Simulation summary

Calculations on a (11-20)-oriented ordered Ga0.5Al0.5N surface (space group R3m, rhombohedral) (t_film = 9.4 Å) with DFT-PBEsol yield a computed band-gap energy of 2.0 eV. With DFT-PBEsol, we obtain for the (11-20) surface of SnHfGe2 (space group R3m) (13.0 Å film) (remark: doubtful: the cells may differ in a second way, such as a distortion that only some of them made, so their differences needn't come from the stated change) a computed band-gap energy of 0.0 eV. Experimentally, bulk KCl (rock-salt, Fm-3m) has a band gap of 8.5 eV (approximate). Calculations on the (001) surface of rock-salt KCl (space group Fm-3m) (9.4 Å film) with hybrid DFT (HSE06) yield a computed band-gap energy of 6.2 eV. With DFT-PBEsol, we obtain for L12 TiNi3 (space group Pm-3m, cubic) a computed band-gap energy of 0.0 eV. With hybrid DFT (HSE06), we obtain for Mg4Si3GeN8 (space group P1) a computed band-gap energy of 4.9 eV. Calculations on LiGeSiN3 (space group Cm, monoclinic) with DFT (r2SCAN) yield a computed band-gap energy of 4.0 eV. Calculations on a (110)-oriented Sn4Ge3 surface (space group C2/m, monoclinic) (t_film = 8.0 Å) with SCAN yield a computed band-gap energy of 0.0 eV. Experiment gives bulk InGaS3 (P61) a band gap of 2.73 eV (imaging spectroscopic ellipsometry). Calculations on a (100)-oriented InGaS3 surface (space group C2/m, monoclinic) (t_film = 8.0 Å) with hybrid DFT (HSE06) yield a computed band-gap energy of 2.6 eV.